DFT results

WTe2 (P-6m2, hexagonal) | HISS+SOC | calculated band gap: 0.95 eV; vs measured: WTe2 (1T' monolayer, Pmn21): band gap 0.06 eV (monolayer, film, ARPES)
Zr3TiN4 (Cmmm, orthorhombic), neutral N vacancy defect (next to 2 Ti and 4 Zr), 32-atom cell | HSE06 | density of states within about 0.4 eV of the Fermi level: 0.298 states/eV per atom
NdSbTe (P4/nmm) | r2SCAN | net magnetic moment: 1.01 μB/atom
NbSn2S3Se3 (P3m1, trigonal), Cl substituting for Se (site 1 of 3), 1 in 12 | rVV10 (remark: doubtful: the average over energy may be far from the value at the Fermi level itself, and can even change the other way) | density of states within about 0.4 eV of the Fermi level: 0.260 states/eV per atom
AuAgCu2 (Pmmm, orthorhombic), neutral Cu vacancy defect, 32-atom cell, from the pure elements | SevenNet-l3i5 (machine-learned potential) | formation energy: 0.51 eV
PdNiGe (P4/nmm, tetragonal) | WC | density of states within about 0.4 eV of the Fermi level: 0.226 states/eV per atom
A15 Mo3Ge, Bi substituting for Mo, 1 in 24 | SG4 (remark: doubtful: it includes the strain energy of another functional's geometry) | substitution energy: 4.10 eV
U3As4 (I-43d, cubic), neutral C interstitial, 28-atom cell | LDA | density of states within about 0.4 eV of the Fermi level: 2.240 states/eV per atom | spin polarisation near the Fermi level: 66.92 % | net spin moment of the cell: 21.22 μB | largest spin moment on one atom: 1.653 μB
rock-salt InSe, W substituting for In, 1 in 16 | LDA | density of states within about 0.4 eV of the Fermi level: 0.392 states/eV per atom
MgTiPtPd (F-43m, cubic), neutral Pt-on-Pd antisite defect, 32-atom cell | rev-vdW-DF2 | density of states within about 0.4 eV of the Fermi level: 0.795 states/eV per atom
O2I (P21/c) | HISS | calculated widest gap near the Fermi level: 3.142 eV | calculated gap between filled and empty levels: 3.142 eV
Ba2SeH2(10-11) (P-3m1, trigonal), 13.9 Å film | PBEsol | calculated band gap: 2.03 eV
Ti3Sn (Pm-3n, cubic), Sb substituting for Sn, 1 in 8 | r²SCAN+SOC | density of states within about 0.4 eV of the Fermi level: 1.422 states/eV per atom
Li2NbF6(10-11) (P-31m, trigonal), 12.5 Å film | PBEsol | density of states within about 0.2 eV of the Fermi level: 1.348 states/eV per atom
Fe2NiZnN (P4/mmm, tetragonal) | HSE06 | density of states within about 0.4 eV of the Fermi level: 0.172 states/eV per atom | spin polarisation near the Fermi level: -30.33 % | largest spin moment on one atom: 2.740 μB
Al3As2Sb (Pmn2_1, orthorhombic), Si substituting for Al (next to 4 As), 1 in 12 | r2SCAN | lattice constant a: 4.169 Å | lattice constant b: 12.40 Å | lattice constant c: 5.767 Å | mean distance from the doped site to its 4 nearest neighbours: 2.458 Å | change in volume per atom: -0.308 %
CoNiCu2(11-20) (R-3m, rhombohedral), 4.9 Å film | MACE-MPA-0 (machine-learned potential) | surface energy: 1.97 J/m2
Zn2SnGeAs4(100) (I-4, tetragonal), 11.5 Å film | r²SCAN+D3(BJ) | ionization energy: 5.21 eV
Sn2Ge4SeTe5 (P1), neutral Sn vacancy (next to 1 Se and 5 Te), 24-atom cell, from the pure elements | r2SCAN (remark: doubtful: it includes the strain energy of another functional's geometry) | formation energy: 0.19 eV
K2CuP (Cmcm), Ni substituting for Cu, 1 in 8 | r²SCAN+rVV10 | net spin moment of the cell: 1 μB | largest spin moment on one atom: 0.760 μB
NiZnAl4 (Fddd, orthorhombic), Sn substituting for Al, 1 in 16 | r2SCAN | density of states within about 0.4 eV of the Fermi level: 0.273 states/eV per atom
CrB-type YSi, Hf substituting for Y, 1 in 16 | r²SCAN+SOC | density of states within about 0.4 eV of the Fermi level: 0.480 states/eV per atom
Mn2CrGeS6 (R3, rhombohedral) | optB88-vdW | density of states within about 0.4 eV of the Fermi level: 0.537 states/eV per atom | spin polarisation near the Fermi level: -72.74 % | largest spin moment on one atom: 2.511 μB
In4Al4As5Sb3 (Cm, monoclinic), Si substituting for Al (site 1 of 4), 12.5% Si | HSE06 | calculated widest gap near the Fermi level: 0.214 eV | calculated gap between filled and empty levels: 0.000 eV